Simulation summary

compound	symmetry	system	method	remark	VBM depth below vacuum [eV]	measured
tetragonal Zn<sub>2</sub>GeS<sub>4</sub>	I-42m	(101)-oriented surface, 14.0 Å thick layer	DFT-LDA	-	6.4	-
rhombohedral ZnBi<sub>2</sub>Se<sub>4</sub> (zinc bismuth selenide)	R-3m	two-dimensional crystal, 1L	PBE+D3(BJ)	-	5.5	-
rhombohedral Ga<sub>2</sub>S<sub>3</sub> (gallium sulfide)	R-3	(11-20)-oriented surface, 12.4 Å thick layer	r2SCAN meta-GGA	doubtful: the cells may differ in a second way, such as a distortion that only some of them made, so their differences needn't come from the stated change	6.6	-
orthorhombic GeSe	-	two-dimensional crystal, 2L	rev-vdW-DF2	-	4.7	GeSe (orthorhombic (GeS-type, Pnma)): ionisation energy 5.47 eV (photoemission)
monoclinic ordered W<sub>0.5</sub>Mo<sub>0.5</sub>S<sub>2</sub>	Cm	two-dimensional crystal, 2L	DFT-LDA	doubtful	5.5	-
Ge2BiSbTe5	Cm	(010) surface, 12.1 Å film	HSE06@PBE	-	4.8	-
orthorhombic PbCl<sub>2</sub>	-	(100)-oriented surface, 11.3 Å thick layer	GGA-PBEsol	-	5.8	-
tetragonal ordered Ge<sub>0.75</sub>Si<sub>0.25</sub>	P-4m2	(100)-oriented surface, d<sub>slab</sub> = 13.9 Å, hydrogen termination	GGA-PBEsol	-	4.3	-
moganite (SiO<sub>2</sub>)	C2/c	(001)-oriented surface, 13.7 Å thick layer	HSE06@PBE	-	8.1	SiO2 (amorphous): ionisation energy 9.4 eV
monoclinic ordered MoS<sub>1.5</sub>Te<sub>0.5</sub>	Cm	two-dimensional crystal, 1L	r2SCAN+D3(BJ)	doubtful	6.2	-
PbIBr	-	two-dimensional crystal	HSE06 hybrid DFT	-	6.9	-
ilmenite-type NiMnO<sub>3</sub>	-	(0001)-oriented surface, 13.7 Å thick layer	GGA-PBE	not the ground state; doubtful	5.1	-
skippenite (Bi<sub>2</sub>Se<sub>2</sub>Te)	-	two-dimensional crystal, 2L	PBE+D3(BJ)	-	5.5	-
rhombohedral BiSbS<sub>3</sub>	R3m	two-dimensional crystal, 2L	DFT-LDA	doubtful	6.1	-
monoclinic ordered GeS<sub>0.5</sub>Se<sub>0.5</sub>	P2<sub>1</sub>/m	two-dimensional crystal, 1L	WC	doubtful	4.9	GeS0.5Se0.5 (alloy, Pnma): ionisation energy 5.6 eV (XPS)
monoclinic VSnS<sub>4</sub> (vanadium tin sulfide)	C2/m	two-dimensional crystal, 2L	r2SCAN+D3(BJ)	-	6.4	-